formula & space group & case & measured & method & remark & calculated minimum direct band gap [eV] \\
\hline
cubic ZrZnK2O4 & F-43m & - & - & HSE06@PBE & - & 3.540 \\
half-Heusler YPdSb & F-43m & - & - & HSE06 & - & 1.367 \\
trigonal AlGa3As4 & P3m1 & - & Ga0.75Al0.25As (alloy, F-43m): band gap = 1.81 eV (film, 300 K, direct, reflectivity) & HSEsol & - & 1.372 \\
Ga3Al2BN6 & Cm & at 6 GPa & - & HSE06@PBE & - & 4.602 \\
monoclinic AgLiSiSe3 & Cc & at 6 GPa & - & HSE06+D3(BJ) & - & 1.189 \\
trigonal SnHfS2Se2 & P3m1 & - & - & r2SCAN & - & 1.643 \\
trigonal InCu2ScO4 & P-3m1 & ε_biax = +2% in the (0001) plane, all other strains zero & - & HSE06 & - & 2.918 \\
trigonal AlIn3Sb4 & P3m1 & - & - & PBEsol & doubtful: the gap is so narrow that the bands may be crossed or inverted & 0.053 \\
rhombohedral Be2KBO3F2 & R32 & initialized in the C2 phase & optical gap = 9.7 eV (7 K, lowest) & PBEsol & - & 6.175 \\
monoclinic MnPSe3 (manganese selenophosphate) & C2/m & using the MnPS3 cell parameters & unstrained MnPSe3 (R-3): band gap = 2.5 eV & HSE06 & doubtful: the step to a band edge, which was taken from another method's bands, may not hold here & 1.707 \\
cubic lanthanum aluminum oxide & - & - & LaAlO3 (R-3c): band gap = 5.6 eV (single crystal, optical measurement) & PBE+D3 & - & 3.641 \\
rhombohedral AgHTa2O6 & R3 & - & - & PBE & - & 2.400 \\
GeSe (germanium monoselenide) & - & sheet & - & RPBE & doubtful: it relaxed to a cell whose proportions differ from the given one's by over 8% & 1.679 \\
monoclinic VTa3O10 & Pm & at 3 GPa & - & LDA & - & 1.745 \\
rhombohedral Zn5S3Se2 & R3m & at 1 GPa & - & HSE06 & - & 2.799 \\
trigonal Mo2SeTe3 & P3m1 & +2.4% (0001) biaxial strain & - & HSE06@PBE & - & 1.156 \\
Bi2Sb2SeTe5 & - & sheet, uniaxial strain of +0.75% parallel to the shortest primitive vector & - & HSE06+D3(BJ) & - & 1.308 \\
Si2N2O & Cmc21 & - & - & B3LYP & - & 6.799 \\
spinel cadmium aluminum selenide & - & - & CdAl2Se4 (I-4): band gap = 3.08 eV (13 K, optical energy gap) & PBE & - & 1.285 \\
orthorhombic Al4GaSb5 & Imm2 & - & Al0.8Ga0.2Sb (alloy, F-43m): band gap = 1.49 eV (300 K, cast ingot, p-type 8.6e17 to 2.8e18 cm-3, optical) & PBEsol & - & 1.048 \\
zinc blende ZnSe & - & ε_biax = +3% in the (001) plane, all other strains zero & unstrained ZnSe (F-43m): band gap = 2.7 eV (bulk) & HSE06@PBE & - & 2.033 \\
CeO2 & I41/amd & - & CeO2 (fluorite, Fm-3m): smallest direct gap = 3.37 eV (powder, diffuse reflectance) & LDA & - & 1.718 \\
trigonal YGaO3 & P3m1 & - & - & mBJ & - & 3.466 \\
rhombohedral In2SeS & R3m & - & - & LDA (VWN) & - & 0.379 \\
orthorhombic PbSi3C4 & Pmm2 & using the SnSi3C4 cell parameters & - & GFN1-xTB (tight binding) & - & 2.257 \\
hexagonal cadmium(II) telluride & - & at 2 GPa & CdTe (P63mc): band gap = 1.47 eV (film, UV-Vis absorption) & PBE0 & - & 2.172 \\
orthorhombic GaIn2P2As & Imm2 & - & - & PBEsol & - & 0.492 \\
alpha-germanium(II) sulfide & - & -1.5% (100) biaxial strain & unstrained GeS (Pnma): smallest direct gap = 1.7 eV (single crystal, 20 K, photoreflectance) & HSE06@PBE & - & 1.479 \\
wurtzite gallium(III) nitride & - & - & band gap = 3.44 eV (2H, direct) & GW (G₀W₀@PBE) & - & 2.621 \\
GeSiO4 & Cmmm & - & - & GW (G₀W₀@PBE) & - & 5.550 \\
monoclinic Cu7AgO4 & C2/m & +4.5% (001) biaxial strain & - & PBE0 & - & 2.503 \\
trigonal AlSrGeH & P3m1 & - & - & PBEsol & - & 1.319 \\